Simulation summary

Compound	Space group	System	Method	Remark	Result	experimental value
AlBN2	Cm	-	HSE12	-	calculated lowest direct band-gap energy E_dir 4.409 eV	-
ordered AlP0.25As0.75	R3m	under biaxial strain of -1% in the (0001) plane	DD-r2SCANH	-	calculated lowest direct band-gap energy E_dir 3.140 eV	-
LiTlCl2	Cmcm	(010) plane strained biaxially by +3%, remaining dimensions unchanged	DFT-HSE06	-	calculated lowest direct band-gap energy E_dir 4.791 eV	-
Cd3Al2Te6	R3	-	r2SCAN+D4	-	calculated lowest direct band-gap energy E_dir 1.842 eV	-
LaYCu2S4	P-3m1	(11-20) plane strained biaxially by +1.5%, remaining dimensions unchanged	DFT-r2SCAN	-	calculated lowest direct band-gap energy E_dir 2.376 eV	-
B3N2P	C222	pressurized to 6 GPa	DFT-HSE06	-	calculated lowest direct band-gap energy E_dir 2.376 eV	-
Pb3SnS4	R-3m	pressurized to 6 GPa	PBEsol0+SOC	doubtful: the k-mesh, or the interpolation on it, may be too coarse	calculated lowest direct band-gap energy E_dir 0.841 eV	-
CaNb2O6 (calcium metaniobate)	C2/m	-	DFT-PBEsol	-	calculated lowest direct band-gap energy E_dir 3.655 eV	-
Tl2AgRhH6	P-3m1	-	WC	-	calculated lowest direct band-gap energy E_dir 1.824 eV	-
Ga5P3Sb2	R3m	-	DFT-HSE06	-	calculated lowest direct band-gap energy E_dir 0.269 eV	-
SrRh2P2	P3221	-	PBE0-1/3	-	calculated lowest direct band-gap energy E_dir 1.448 eV	-
RbAg2CuS2	I4/mmm	cell parameters taken from RbNa2CuS2	DFT-HSE06	-	calculated lowest direct band-gap energy E_dir 1.883 eV	-
Cd2ZnTe3	P3m1	under biaxial strain of -0.5% in the (0001) plane	B3LYP	-	calculated lowest direct band-gap energy E_dir 1.737 eV	-
BaS2O6	R3	cell parameters taken from CaS2O6	DD-r2SCANH+SOC	-	calculated lowest direct band-gap energy E_dir 9.962 eV	-
B3As2Sb	I-4m2	under biaxial strain of -1% in the (001) plane	evGW0@r2SCAN	-	calculated lowest direct band-gap energy E_dir 1.666 eV	-
KYS2	P-3m1	cell parameters taken from KBiS2	DSH	-	calculated lowest direct band-gap energy E_dir 4.969 eV	-
Na2AgBr3	Immm	cell parameters taken from Na2AgCl3	HISS+SOC	-	calculated lowest direct band-gap energy E_dir 5.114 eV	-
ordered Ga0.25Al0.75N	C2/m	(001) plane strained biaxially by -1.5%, remaining dimensions unchanged	M08-SO	-	calculated lowest direct band-gap energy E_dir 8.643 eV	Ga0.25Al0.75N (alloy, P63mc): band gap = 5.2 eV (film, doped, 295 K, photoluminescence)
YTeF	P6_3mc	-	DFT-HSE06	-	calculated lowest direct band-gap energy E_dir 2.284 eV	-
Li2GeSe2Te	Imm2	under biaxial strain of -1.5% in the (001) plane	HISS+SOC	-	calculated lowest direct band-gap energy E_dir 2.343 eV	-
TiSiO4	P63mc	-	evGW0@r2SCAN	-	calculated lowest direct band-gap energy E_dir 7.447 eV	-
Sc2InGaO6	P-3m1	-3% uniaxial strain along [0001]	RS-DDH	-	calculated lowest direct band-gap energy E_dir 4.111 eV	-
ordered In0.25Al0.75N	Amm2	-	B1WC	-	calculated lowest direct band-gap energy E_dir 3.115 eV	-
cubic perovskite barium metasilicate	-	-	PBEsol+SOC	-	calculated lowest direct band-gap energy E_dir 1.607 eV	-
LaCuOS	P4/nmm	-	PBE0	-	calculated lowest direct band-gap energy E_dir 3.657 eV	optical gap = 3.14 eV (tetragonal, direct)
La2AlSbTe6	Cm	-	HSE06+D3(BJ)	-	calculated lowest direct band-gap energy E_dir 1.178 eV; hole effective mass mh* harmonically averaged over directions 0.418 m0	-
TiRhCuSn	F-43m	-	DFT (LDA)	doubtful: the gap is so narrow that the bands may be crossed or inverted	calculated lowest direct band-gap energy E_dir 1.028 eV	-
Be3ZnSeTe3	Pm	under biaxial strain of +2% in the (100) plane	DFT-HSE06	-	calculated lowest direct band-gap energy E_dir 2.312 eV; E_strained − E_unstrained 7.485 meV atom⁻¹; mean in-plane stress σ∥ (positive = tensile) 2.568 GPa	-
MgCdSe2	I-42d	-	DD-RSH-CAM	-	calculated lowest direct band-gap energy E_dir 3.109 eV	-
quartz (silica)	P3_221	-	M06-HF	-	calculated lowest direct band-gap energy E_dir 14.85 eV	SiO2 (P42/mnm): optical gap = 8.75 eV (single crystal, 290 K, optical absorption threshold)
MgWS4	P2/c	under biaxial strain of -1.5% in the (100) plane	TASK	-	calculated lowest direct band-gap energy E_dir 0.432 eV	-
Ba2AgP	R-3m	-	PBEsol+D3(BJ)	-	calculated lowest direct band-gap energy E_dir 0.819 eV	-